DFT results

formula, symmetry, system, functional, remark, result, observed
MgNi4Sb, F-43m, -, OFR2, -, density of states N(E) averaged over approximately EF ± 0.2 eV 0.895 states/eV per atom, -
ScTiIn, Cmcm, -, DFT-HSE06, -, calculated energy band gap 0.00 eV, -
tetragonal Ga2BP3, "I-4m2, #119", -, PET-OMat-S (machine-learned potential), without LO-TO splitting, highest phonon wavenumber at q = 0 (without LO–TO splitting) 638 cm-1, -
tetragonal SrMgSn2Al, "I-4m2, #119", -, DFT-HSE06, -, density of states N(E) averaged over approximately EF ± 0.2 eV 0.294 states/eV per atom, -
trigonal BeZn2Se3, "P3m1, #156", under 1 GPa pressure, G0W0+BSE, -, refractive index at 589 nm including excitonic effects 2.590, "BeZn2Se3 (alloy, F-43m) at ambient pressure: refractive index = 2.4187 (ellipsometry in the visible)"
trigonal TiWAu, "P-3m1, #164", -, vdW-DF-cx, -, calculated energy band gap 0.00 eV, -
trigonal MgYIr2Ga2, "P-3m1, #164", (0001) plane strained biaxially by -2%, DFT-r2SCAN, -, lowest zone-center optical phonon frequency (negative if imaginary) 72.54 cm-1, -
monoclinic Ni2Ga2Ge, "C2/m, #12", -, SOGGA, -, volume 13.5 Å³/atom, -
HfIr2In, Fm-3m, -, r2SCAN+rVV10, -, volume 16.9 Å³/atom, -
rhombohedral LuInC3N6, "R3c, #161", -, rev-vdW-DF2, -, volume 14.9 Å³/atom, -
TiO2-B, -, -, DFT-HSE06, -, calculated energy band gap 4.38 eV, "band gap = 3.0 eV (TiO2 (B), n-type)"
V3Mo3Ge2Si, P-62m, -, SevenNet-0 (machine-learned potential), -, compression modulus 194 GPa, -
rhombohedral Ba2MgCu, "R3m, #160", -, DFT-r2SCAN, -, lowest zone-center optical phonon frequency (negative if imaginary) 40.00 cm-1, -
rhombohedral RbK2ScBr6, "R3, #146", -, MACE-MPA-0 (machine-learned potential), -, lowest zone-center optical phonon frequency (negative if imaginary) 33.22 cm-1, -
monoclinic Ag2ZnSiO4, "Pc, #7", -, DFT-r2SCAN, -, volume 13.0 Å³/atom, volume = 12.98 Å³/atom (diffraction)
monoclinic ScInN2, "P2/m, #10", -, DFT-PBEsol, -, orientationally averaged effective hole mass (harmonic average) 0.597 m₀; Hill shear modulus 113.3 GPa; isotropic Young's modulus in the Voigt–Reuss–Hill (VRH) scheme 284.7 GPa; isotropic Poisson ratio (VRH) 0.257; polycrystalline longitudinal sound velocity 7.271 km s⁻¹, -
ZnSnBi2, I-42d, -1.5% uniaxial strain along [001], r2SCAN+SOC, -, density of states N(E) averaged over approximately EF ± 0.2 eV 0.114 states/eV per atom; energy difference ΔE with respect to the unstrained lattice 0.790 meV atom⁻¹; uniaxial normal stress (compression negative) -0.471 GPa, -
CaSrSeTe, R3m, -, DFT-PBEsol, without LO-TO splitting, highest phonon wavenumber at q = 0 (without LO–TO splitting) 207 cm-1, -
tetragonal CaCu2GaSi, "I4mm, #107", -, PET-OMat-S (machine-learned potential), -, E_f -0.35 eV per atom, -
orthorhombic GeSi3, "Pmmn, #59", -, DFT-PBEsol, without LO-TO splitting, highest phonon wavenumber at q = 0 (without LO–TO splitting) 498 cm-1, "Si0.75Ge0.25 (diamond-type random alloy, Fd-3m): highest zone-centre phonon = 502 cm⁻¹ (film, 300 K, Raman scattering)"
rhombohedral BiInSb2S6, "R3m, #160", -, HSE06+D3(BJ), -, calculated direct band gap 0.968 eV, -
orthorhombic HfNbCSi, "Pmn2_1, #31", -, optB88-vdW, doubtful: it includes the strain energy of another functional's geometry, E_f -0.48 eV per atom, -
monoclinic SrAsPN4, "Cc, #9", -, DFT-r2SCAN, -, lowest zone-center optical phonon frequency (negative if imaginary) 96.44 cm-1; one-third of the trace of the high-frequency dielectric tensor 4.478; direction-averaged n(0) 2.116, -
tetragonal BeSe, "P4/nmm, #129", [100] axis strained uniaxially by +1%, HSE06+D3, -, calculated direct band gap 3.547 eV; energy difference ΔE with respect to the unstrained lattice 0.681 meV atom⁻¹; uniaxial normal stress (compression negative) 1.260 GPa, "unstrained BeSe (zincblende, F-43m): smallest direct gap = 5.5 eV (direct gap at zone centre)"
Cu6InSn, Fm-3m, -, DFT-r2SCAN, -, volume 13.9 Å³/atom, -
Ir2Ru, Immm, -, DFT-HSE06, -, density of states N(E) averaged over approximately EF ± 0.2 eV 0.675 states/eV per atom; mean Fermi speed 7.085 10⁵ m/s, -
hexagonal NbB2, -, -, SCAN, -, volume 9.2 Å³/atom, -
TlPS2Se2, C2, -, DFT-HSE06, -, calculated energy band gap 1.75 eV, -
cubic WSe3, "Pm-3m, #221", (001) plane strained biaxially by +1.6%, DFT-r2SCAN, -, volume 30.4 Å³/atom, -
tetragonal Ba2Al, "I4/mmm, #139", -, PET-MAD-S 1.6 (machine-learned potential), without LO-TO splitting, highest phonon wavenumber at q = 0 (without LO–TO splitting) 166 cm-1, -
NiAuSn, I4/mmm, -1.5% uniaxial strain along [100], DFT-r2SCAN, -, lowest zone-center optical phonon frequency (negative if imaginary) 59.25 cm-1, -
tetragonal CaSc2Au3, "P4/mmm, #123", -, SCAN+rVV10, -, volume 20.0 Å³/atom, -